formula & space group & theory & remark & ΔE$_f$ [eV atom⁻¹] & observed \\
\hline
NiTi$_3$ & Pm-3n, #223 & hybrid DFT (HSE06) & - & -0.12 & - \\
ZnPt$_4$ & I4/m, #87 & MACE-MPA-0 (machine-learned potential) & - & -0.23 & - \\
LaScMo10 & I4/mmm & DFT (LDA) & doubtful: it includes the strain energy of another functional's geometry & 0.18 & - \\
FePt & Pmma & DFT (LDA) & doubtful: it includes the strain energy of another functional's geometry & -0.10 & FePt (P4/mmm): formation enthalpy = -45.9 kJ/mol (give or take 0.02) \\
Th$_2$NPO & P3m1, #156 & DFT (r2SCAN) & - & -2.58 & - \\
ZnSc$_2$SiO$_6$ & R3, #146 & DFT (r2SCAN) & - & -3.06 & - \\
AgTi$_2$H$_2$ & I4/mmm, #139 & r2SCAN+rVV10 & - & -0.28 & - \\
tetragonal YMnIr$_{2}$Al & I-4m2 & hybrid DFT (HSE06) & not the ground state & -0.74 & - \\
PbHgAg$_2$STe$_3$ & Cm, #8 & DFT (PBEsol) & - & -0.06 & - \\
SbAlPAs & Cc, #9 & MACE-MPA-0 (machine-learned potential) & - & -0.10 & - \\
Nb$_2$W$_2$GeSi$_7$ & P4mm, #99 & PET-MAD-S 1.6 (machine-learned potential) & - & -0.33 & - \\
Pb$_5$SrSi$_2$Cl$_4$ & C2/m, #12 & r2SCAN+SOC & doubtful: it includes the strain energy of another functional's geometry & -0.71 & - \\
AlInS$_3$ & R3c, #161 & DFT (LDA) & - & -0.92 & - \\
Ga$_2$InRu$_6$Nb$_3$ & Immm, #71 & DFT (LDA) & doubtful: it includes the strain energy of another functional's geometry & -0.40 & - \\
GaAl$_3$Se$_6$ & Cm, #8 & r2SCAN+SOC & - & -0.92 & - \\
Zn5STe4 & R3m & DFT (PBEsol) & - & -0.44 & - \\
ZnAgSO$_4$F & C2/c, #15 & DFT (r2SCAN) & - & -1.49 & - \\
CaMgGe$_2$P$_4$ & I-4, #82 & DFT (r2SCAN) & - & -0.46 & - \\
AlMo$_2$ & P-3m1, #164 & RPA@r2SCAN & - & -0.15 & - \\
CaNaSb & F-43m, #216 & MS0 & - & -0.81 & - \\
CsPN$_2$ & Fd-3m, #227 & DFT (PBEsol) & - & -0.54 & - \\
BeNaP & P6$_3$/mmc, #194 & DFT (PBEsol) & - & -0.45 & - \\
NbPd & Pmma & hybrid DFT (HSE06) & - & -0.33 & - \\
SnZr$_2$ & Cmmm, #65 & DFT (r2SCAN) & - & -0.50 & - \\
rhombohedral SrCdSn$_{2}$O$_{6}$ & R3 & DFT (PBEsol) & - & -1.87 & - \\
SnSc$_2$Mg & P4/mmm, #123 & DFT (r2SCAN) & - & -0.46 & - \\
InZrY & P6$_3$/mmc, #194 & DFT (r2SCAN) & - & -0.33 & - \\
silver aluminate & P3m1, #156 & MACE-MPA-0+D3(BJ) (machine-learned potential) & - & -2.07 & - \\
SnMnMg & P4/nmm, #129 & hybrid DFT (HSE06) & - & -0.16 & - \\
InLaLi$_2$Te$_4$ & P2/m, #10 & r2SCAN+D3(BJ) & doubtful: it includes the strain energy of another functional's geometry & -1.10 & - \\
ReIr5 & Cmmm & DFT (LDA) & - & -0.11 & - \\
Ge$_2$BiGaTe$_5$ & Cm, #8 & optB88-vdW & doubtful: it includes the strain energy of another functional's geometry & -0.10 & - \\